Calculated properties

tetragonal Ga2Mn in P4/mmm by r²SCAN → shear modulus 63 GPa, Young's modulus 151 GPa
orthorhombic ScSr2O3 in Immm by r²SCAN → shear modulus 73 GPa, Young's modulus 181 GPa
Zr6ZnTl in Pm-3 by r²SCAN → shear modulus 61 GPa, Young's modulus 152 GPa
orthorhombic Ca2CO3F2 in Pbcn by r²SCAN+rVV10 → shear modulus 39 GPa, Young's modulus 102 GPa
Mn5Ni8Sn3 in R-3m by r²SCAN → shear modulus 40 GPa, Young's modulus 109 GPa
orthorhombic TaThN3 in Pnma by r²SCAN → shear modulus 141 GPa, Young's modulus 358 GPa
rock-salt HfC in Fm-3m by r²SCAN → shear modulus 195 GPa, Young's modulus 463 GPa; vs measured: shear modulus 186 GPa (average shear modulus), Young's modulus 428 GPa (nanoindentation)
orthorhombic In2CdCu2Se5 in C2221 by r²SCAN → shear modulus 21 GPa, Young's modulus 57 GPa